Calculated properties

When KO6ScZr2 in No. 25 (constrained to the KScTi2O6 lattice) is calculated with PBE, the average nearest-neighbor distance is 2.036 Å and the average distance from the Zr site to its 5 nearest neighbors is 1.984 Å.

We ran PBE+D3(BJ) on ice VIII (H2O) (+1% isotropic strain within the (001) plane) and found that its lowest q = 0 optical phonon frequency ν_opt (minus sign if imaginary) is 182.1 cm-1 and its average high-frequency dielectric constant is 2.426. As measured, unstrained H2O (ice, P63/mmc) has an electronic permittivity of 1.72 (optical value).

When W4S3Se5 in P3m1 (-2% biaxial strain in the (0001) plane) is calculated with PBE+D3(BJ), the a-axis lattice constant is 3.164 Å, the length of lattice vector c is 25.26 Å, the ρ is 9.299 g cm⁻³, the average nearest-neighbor distance is 2.471 Å, the shortest center-to-vertex distance in the Se coordination polyhedron is 2.515 Å and the longest center-to-vertex distance in the Se coordination polyhedron is 2.522 Å.

We ran PET-OMAD-S (machine-learned potential) on Ge3SSeTe in No. 8 (uniaxial strain ε = +0.8% along [001]) and found that its E_strain is 0.131 meV atom⁻¹ and its σ_uniaxial (tensile > 0) is 0.242 GPa.

When Ge4Pd3Pt in No. 6 (constrained to the PtNi3Ge4 lattice) is calculated with PBEsol, the N(E) within ~0.2 eV of EF is 0.234 states/eV per atom.

We ran PBE on Ge5N8Si in No. 166 (+2.25% isotropic strain within the (11-20) plane) (remark: doubtful) and found that its electron effective mass m* is 0.19 m_0.

When Al2GeN4Zn in No. 6 (constrained to the ZnAl2SnN4 lattice) is calculated with PBEsol, the electron effective mass m* is 0.19 m_0.

We ran SevenNet-l3i5 (machine-learned potential) on L10 AgAu (-0.5% isotropic strain within the (100) plane) and found that its volume is 18 Å³/atom.

When cubic perovskite BaO3Zr is calculated with PW91, the volume is 15 Å³/atom. In experiments on it, the volume is 14.73 Å³/atom (diffraction).

When Al3PAs2 in Imm2 (at 1.5 GPa) is calculated with PBE, the a-axis lattice constant is 3.978 Å, the lattice constant b is 11.93 Å, the length of lattice vector c is 5.618 Å, the ρ is 3.262 g cm⁻³, the average nearest-neighbor distance is 2.406 Å and the shortest center-to-vertex distance in the P coordination polyhedron is 2.376 Å.

When K2O10V3Y2 in No. 139 is calculated with r²SCAN, the highest spin magnetic moment among all atomic sites is 1.000 Bohr magnetons.

We ran r²SCAN on O2Si in No. 20 (ε = +3% along [001], all other strain components zero) and found that its computed bandgap energy is 6.2 eV. Measurements on unstrained O2Si (phase not stated) find a band gap of 9.0 eV (indirect).